Simulation summary

SSe2Ti (space group No. 11) by HSE -> theoretical smallest direct gap 0.89 eV, theoretical electronic band gap E_g with SOC included 0.86 eV
AlC4NSi4(010) slab (space group No. 36) by the study of adsorption in HSE06+D4 (starting from r²SCAN's structures) -> E_ads(O) from HSE06+D4 0.22 eV, E_ads(S) from HSE06+D4 -1.20 eV, oxygen adsorption energy minus sulfur adsorption energy using HSE06 with the D4 dispersion correction 1.42 eV
SrO (space group P21/c) by r²SCAN -> heat of formation -2.9 eV per atom; vs experiment: SrO (Fm-3m): formation enthalpy = -592 kJ/mol (298 K, Kubaschewski thermochemical tables)
CrIr5Mn5PdRh (space group No. 107) by r²SCAN -> volume per atom 14 Å^3/atom
WNi10Cu6Al (space group Pmm2) by r²SCAN -> volume per atom 11 Å^3/atom
N4SiSnZn2(110) slab (space group No. 33) by r²SCAN+rVV10 -> IP 5.1 eV
O9Rb6W2 (space group No. 87) by HSE -> theoretical E_gap 2.9 eV
Ni5O15Ta4 (space group No. 148) by r²SCAN -> volume per atom 11 Å^3/atom
MoB4 (molybdenum tetraboride) (space group No. 166), (01-12) surface by DFT-LDA -> work function Φ 5.0 eV
AlMn4V3 (space group No. 229) by r²SCAN -> heat of formation -0.3 eV per atom
cubic molybdenum(VI) fluoride (space group No. 229) by HSE -> theoretical E_gap 6.0 eV
Ba3Bi3Ca2 (space group No. 193) by r²SCAN+rVV10 -> volume per atom 39 Å^3/atom
Ag7As16BeIn23MgSe16 (space group No. 1) by HSEsol -> theoretical E_gap 0.6 eV
CsLi3Pt8Al16 (space group R-3m) by r²SCAN -> volume per atom 17 Å^3/atom
Cu2GeK3P3 (space group No. 63) by r²SCAN -> G-modulus 31 GPa, Young's modulus (Y) 76 GPa
ScAlO3 (space group Pnma) by HSE (remark: without LO-TO splitting) -> highest phonon wavenumber at q = 0 (without LO–TO splitting) 821 cm-1
Bi3S2Se2(111) slab (space group No. 12) by RPBE (remark: relaxed again to a c axis 7% longer than its try's) -> hydrogen adsorption energy calculated with the RPBE functional 0.03 eV, RPBE adsorption energy of OH -0.22 eV, RPBE adsorption energy of H relative to that of OH 0.26 eV
Ge2Na4Se (space group No. 227) by r²SCAN -> density 2.78 g/cm3, formation energy with respect to competing phases 68 meV per atom, atomisation energy per atom 2.69 eV per atom
Li4CuGa2AsS8 (space group P-42m) by r²SCAN+rVV10 -> G-modulus 23 GPa, Young's modulus (Y) 60 GPa
Ba6HfO8 (space group No. 225) by r²SCAN -> theoretical E_gap 2.8 eV
Zr32O9N27 (space group R-3m) by r²SCAN -> compression modulus 134 GPa
Mg20BeSe20S (space group P1) by HSEsol -> formation energy with respect to competing phases 44 meV per atom
Ni6Rh3Sb7Te5 (space group No. 157) by r²SCAN -> heat of formation -0.3 eV per atom
TiO2 (titanium(IV) oxide) (space group No. 12) by r²SCAN -> theoretical E_gap 2.6 eV; vs experiment: TiO2 (anatase, I41/amd): band gap = 3.3 eV (298 K, stated as direct)